Calculated properties

When KAgMnS2 (space group I-4m2, tetragonal) is calculated with PBEsol (remark: not the ground state), the atomic volume is 22 Å³ per atom.

When an isolated sheet of WSSe (+1.5% equibiaxial in-plane strain) is calculated with PBE (remark: without LO-TO splitting), the highest optical phonon frequency at Γ is 404 cm-1.

We ran PBE on La2Sc2FeRh (space group Pnma, orthorhombic) and found that its atomic volume is 23 Å³ per atom.

When omeiite (OsAs2) (space group Pnnm) (+0.5% biaxial strain in the (010) plane) is calculated with PBEsol (remark: doubtful), the effective mass of electrons is 0.31 m0.

When Ag2CuSn (space group P3m1) (at 7.5 GPa) is calculated with PBEsol, the atomic volume is 16 Å³ per atom.

When LaScAl2O6 (space group P4/mmm) is calculated with SevenNet-0 (machine-learned potential), the elastic constant C44 is 80.08 GPa.

We ran PBE0 on MgGeN2 (space group P3m1) (-1.5% biaxial strain in the (0001) plane) and found that its calculated minimum direct band gap is 2.242 eV. In experiments on MgGeN2 (Pna21), the band gap is 4.28 eV (film, optical transmittance).

When AcN (actinium mononitride) (space group P63mc, hexagonal) (-0.75% isotropic strain within the (0001) plane) is calculated with r²SCAN, the strain-induced change in total energy is 0.676 meV atom⁻¹ and the mean in-plane stress σ∥ (positive = tensile) is -0.565 GPa.

When ZrSiC2 (space group P3m1, trigonal) is calculated with PBE, the formation enthalpy is -0.1 eV/atom.

We ran LDA on Ba2TiSi2O8 (space group P4bm) (-1.5% biaxial strain in the (100) plane) and found that its strain-induced change in total energy is 3.008 meV atom⁻¹ and its mean in-plane stress σ∥ (positive = tensile) is -2.190 GPa.

We ran r²SCAN on Al2MoO6 (space group P42/mnm) and found that its calculated electronic band gap is 1.2 eV.

When BiSeS (space group C2/m, monoclinic) is calculated with vdW-DF-C09, the effective mass of electrons is 0.24 m0.